{"formula": "D022 Ga₃Ta", "xc": "DFT (PBEsol)", "average volume per atom [Å^3/atom]": 15.4, "experiment": "volume 16.05 Å³/atom (diffraction)"}
{"formula": "AlCTi₂ MAX phase", "case": "under biaxial strain of +1.5% in the (0001) plane", "xc": "SevenNet-l3i5 (machine-learned potential)", "average volume per atom [Å^3/atom]": 14.3}
{"formula": "bcc Nb", "case": "pressurized to 12 GPa", "xc": "DFT (PBEsol)", "average volume per atom [Å^3/atom]": 16.5, "experiment": "Nb (Im-3m) at ambient pressure: volume 18.56 Å³/atom (diffraction)"}
{"formula": "tetragonal N₂ScZr", "sg": "P4/mmm, tetragonal", "xc": "PET-OMAD-S (machine-learned potential)", "average volume per atom [Å^3/atom]": 11.4}
{"formula": "rock-salt HfN", "sg": "Fm-3m", "xc": "DFT (PBEsol)", "average volume per atom [Å^3/atom]": 11.4, "experiment": "volume 11.53 Å³/atom (diffraction)"}
{"formula": "tetragonal ordered Mg₀.₇₅Zn₀.₂₅O", "sg": "P4/mmm, tetragonal", "xc": "PET-MAD-S 1.6 (machine-learned potential)", "average volume per atom [Å^3/atom]": 9.4}
{"formula": "half-Heusler BiCuMg", "xc": "PET-OMAD-S (machine-learned potential)", "average volume per atom [Å^3/atom]": 21.2}
{"formula": "tetragonal Ga₂InSb₃", "sg": "I-4m2, tetragonal", "xc": "PET-OMAD-S (machine-learned potential)", "average volume per atom [Å^3/atom]": 30.5}